Computed values

LuAlO3 in R3c, (11-20) surface, 5.2 Å film
functional: PBE+D4
remark: doubtful: it includes the strain energy of another functional's geometry
surface energy: 1.54 J m⁻²

triclinic In$_4$AlSb$_4$As in P1
functional: DFT-PBE
mean separation ⟨d⟩ between arsenic and its 4 closest neighbors: 2.657 Å

rhombohedral boron phosphide (11$\bar{2}$0) surface in R$\bar{3}$m, 4.8 Å film
functional: r²SCAN+D3(BJ)-ATM
workfunction: 5.57 eV

orthorhombic ordered Ta$_{0.5}$Nb$_{0.5}$C in Pmm2, P atom occupying a C lattice site (next to 2 Nb and 4 Ta), 1 in 16
functional: SevenNet-0 (machine-learned potential)
substitutional energy: 0.25 eV

β-gallium selenide
functional: PW91
calculated widest band gap in the vicinity of the Fermi level: 0.872 eV
calculated ε(lowest unoccupied) − ε(highest occupied): 0.872 eV
experiment: band gap = 2.0 eV

trigonal Ge$_3$BrI$_5$ in P3m1, neutral I vacancy defect (site 2 of 5), 36-atom cell
functional: HSE06@PBE
total magnetic moment per cell: 1 μB
maximum local spin moment: 0.093 μB

monoclinic Cd$_7$S$_5$Te$_2$ in Cm
functional: DFT (LDA)
lattice constant a: 7.260 Å
lattice constant b: 4.192 Å
unit cell dimension c: 24.24 Å

triclinic InAl$_5$As$_6$ in P1, neutral Li interstitial, 24-atom cell, from the pure elements
functional: LAK
remark: doubtful: it includes the strain energy of another functional's geometry
formation energy: 1.14 eV

tetragonal strontium hafnate (100) surface in I4/mcm, 5.8 Å film
functional: MACE-MPA-0 (machine-learned potential)
surface energy: 1.04 J m⁻²

trigonal ordered In$_{0.5}$Al$_{0.5}$Sb in P3m1
functional: SCAN
calculated widest band gap in the vicinity of the Fermi level: 0.486 eV
calculated ε(lowest unoccupied) − ε(highest occupied): 0.486 eV

trigonal tantalum nitride in P$\bar{3}$m1, neutral H interstitial, 36-atom cell
functional: DFT-PBEsol
DOS within ~0.4 eV of E$_F$: 0.258 states/eV per atom

ScNiSi in Pnma, Hf substituting for Sc, 12.5% Hf
functional: DFT-PBE
lattice constant a: 6.429 Å
lattice constant b: 4.008 Å
unit cell dimension c: 6.960 Å
average bond length at the dopant site (16 nearest neighbors): 2.985 Å
relative variation of the volume per atom: -0.233 %

monoclinic HfZrS$_2$Se$_2$ in P2/m, two-dimensional crystal, 1 layer
functional: DFT (LDA)
calculated smallest valence-to-conduction band gap at the same k-point: 0.511 eV

cubic Mg$_4$SnSiO$_8$ in F$\bar{4}$3m
functional: r²SCAN+D3(BJ)
electron band mass: 0.36 m_e

RbO in Immm, (100) surface, 6.2 Å film
functional: TPSS
remark: doubtful: it includes the strain energy of another functional's geometry
surface energy: 0.39 J m⁻²

hexagonal MgTiB$_4$ in P6/mmm
functional: PET-MAD-S 1.6 (machine-learned potential)
C$_{44}$: 104.7 GPa

tetragonal MoGeSi (110) surface in I4mm, 4.6 Å film
functional: BLYP
calculated electronic band gap: 0.00 eV

Cu4OS in P-43m
functional: DFT (LDA)
electron band mass: 0.18 m_e

2H-SiC in P63mc, (11-20) surface, 6.2 Å film, hydrogen-capped
functional: HSE06@PBE
EA: 1.46 eV

tetragonal Mg$_2$Zn in I4/mmm
functional: DFT-PBE
formation energy per atom: -0.05 eV atom⁻¹

monoclinic Mg$_2$CdZnO$_4$ (010) surface in Cm, 6.7 Å film
functional: DFT-PBE
E$_{vac}$ − E$_{VBM}$: 5.73 eV

tetragonal LaIr$_2$As$_2$ (110) surface in P4/nmm, 6.5 Å film
functional: DFT-PBE
surface energy: 1.01 J m⁻²

orthorhombic RuCo$_3$Si$_8$ in Cmmm
functional: LAK
DOS within ~0.4 eV of E$_F$: 0.367 states/eV per atom

W6RhPt in P4/mmm, Zn substituting for Pt, 1 in 4
functional: DFT-PBEsol
substitutional energy: 1.15 eV